Simulation summary

HSE06@PBE gives the LaSi$_{2}$NbO$_{8}$ (100) surface (I-4m2, tetragonal) (3.4 Å film) a calculated smallest direct gap of 3.489 eV.

HSE gives the Al$_{2}$NP (11-20) surface (R3m, rhombohedral) (7.0 Å film) a calculated smallest direct gap of 2.197 eV.

HSE predicts that a sheet of α-GeSe (2 layers) has a calculated smallest direct gap of 1.540 eV. Experimentally, GeSe (Pnma) has a smallest direct gap of 1.52 eV (nanostructure, 4 layers, diffuse reflectance).

DFT-LDA predicts that the thortveitite-type In$_{2}$Ge$_{2}$O$_{7}$ (110) surface (C2/m, monoclinic) (5.3 Å film) has a calculated smallest direct gap of 1.416 eV. In the lab, bulk In2Ge2O7 (C2/m) shows a band gap of 4.43 eV.

HSE06@PBE predicts that a sheet of GeAsSe (Pnna, orthorhombic) (1 layer) has a calculated smallest direct gap of 2.762 eV.

HSE06@PBE predicts that the (11-20) face of indium gallium phosphide (In$_{2}$GaP$_{3}$) (P3m1, trigonal) (10.1 Å film) has a calculated smallest direct gap of 2.035 eV.

HSE predicts that the wurtzite ZnO (10-10) surface (11.4 Å film) has a calculated smallest direct gap of 2.445 eV. When bulk ZnO (P63mc) is measured, the band gap is 3.34 eV.

revTPSS gives the (010) face of tantalum oxide (Ta$_{2}$O$_{5}$) (Pmmn, orthorhombic) (13.1 Å film) a calculated smallest direct gap of 2.129 eV. When bulk Ta2O5 (Amm2) is measured, the band gap is 4.0 eV (powder, diffuse reflectance).

HSE06@PBE predicts that the (001) surface of AlTaO4 (C2/m) (12.3 Å film) has a calculated smallest direct gap of 5.961 eV.

HSE06@PBE gives WO2 (R3m) a calculated smallest direct gap of 2.241 eV.

HSE06@PBE gives the rock salt LiCl (001) surface (7.7 Å film) a calculated smallest direct gap of 7.111 eV. In the lab, bulk LiCl (Fm-3m) shows a band gap of 9.33 eV.

PW91 gives the (11-20) face of calcium cadmium arsenide (CaCd$_{2}$As$_{2}$) (P-3m1, trigonal) (8.9 Å film) a calculated smallest direct gap of 0.402 eV.

DFT-LDA gives SnGeSb$_{4}$Te$_{8}$ (P2/m, monoclinic) a calculated smallest direct gap of 0.175 eV.

HSE predicts that the R8 Si (10-10) surface (8.9 Å film, hydrogen-capped) has a calculated smallest direct gap of 1.779 eV. In experiments on bulk Si (phase not stated), the smallest direct gap is 3.4 eV (4.2 K, at Γ point).

PBEsol+D3(BJ) gives the β-Sn$_{3}$N$_{4}$ (0001) surface (8.6 Å film) (remark: doubtful: the gap is so narrow that the bands may be crossed or inverted) a calculated smallest direct gap of 0.042 eV. When bulk Sn3N4 (γ, spinel, Fd-3m) is measured, the band gap is 1.55 eV.

GGA-PBEsol predicts that the Sb$_{4}$Se$_{3}$Te$_{3}$ (010) surface (C2/m, monoclinic) (4.1 Å film) has a calculated smallest direct gap of 1.351 eV.

vdW-DF2 gives a sheet of kawazulite (Bi$_{2}$Te$_{2}$Se) (1 layer) a calculated smallest direct gap of 1.094 eV. Experiment gives bulk Bi2Te2Se (R-3m) a band gap of 0.29 eV (maximum of Bi2Te3-Bi2Se3 alloy series, near this composition).

HSE predicts that a sheet of W$_{2}$S$_{3}$Se (Pmn2$_{1}$, orthorhombic) (2 layers) has a calculated smallest direct gap of 1.952 eV.

HSE06@PBE predicts that the beta-Ga$_{2}$O$_{3}$ (100) surface (17.9 Å film) has a calculated smallest direct gap of 3.960 eV. Measurements on bulk Ga2O3 (β, C2/m) find a smallest direct gap of 4.9 eV (ARPES).

HSE06@PBE predicts that the wolframite-type WMgO$_{4}$ (001) surface (P2/c, monoclinic) (10.0 Å film) has a calculated smallest direct gap of 5.488 eV. When WMgO4 (P2/c) is measured, the optical gap is 4.17 eV (at an unstated temperature, by ultraviolet–visible spectroscopy, on a sample made by solid-state reaction).

r²SCAN gives the (110) surface of rutile SnO2 (P42/mnm) (6.8 Å film) a calculated smallest direct gap of 1.616 eV. When bulk SnO2 (tetragonal, P42/mnm) is measured, the band gap is 3.6 eV.

HSE06@PBE gives the (10-11) face of gallium aluminum oxide (GaAlO$_{3}$) (R-3, rhombohedral) (16.1 Å film) a calculated smallest direct gap of 4.604 eV. In experiments on GaAlO3 (alloy, R-3c), the band gap is 6.45 eV (film, XPS energy-loss onset).

r²SCAN predicts that the w-AlN (11-20) surface (7.8 Å film) has a calculated smallest direct gap of 3.204 eV. In the lab, bulk AlN (wurtzite, P63mc) shows a band gap of 6.2 eV (298 K).

GGA-PBE gives the (100) face of gallium aluminum arsenide (GaAl$_{4}$As$_{5}$) (I-4, tetragonal) (4.5 Å film) (remark: doubtful: the gap is so narrow that the bands may be crossed or inverted) a calculated smallest direct gap of 0.346 eV.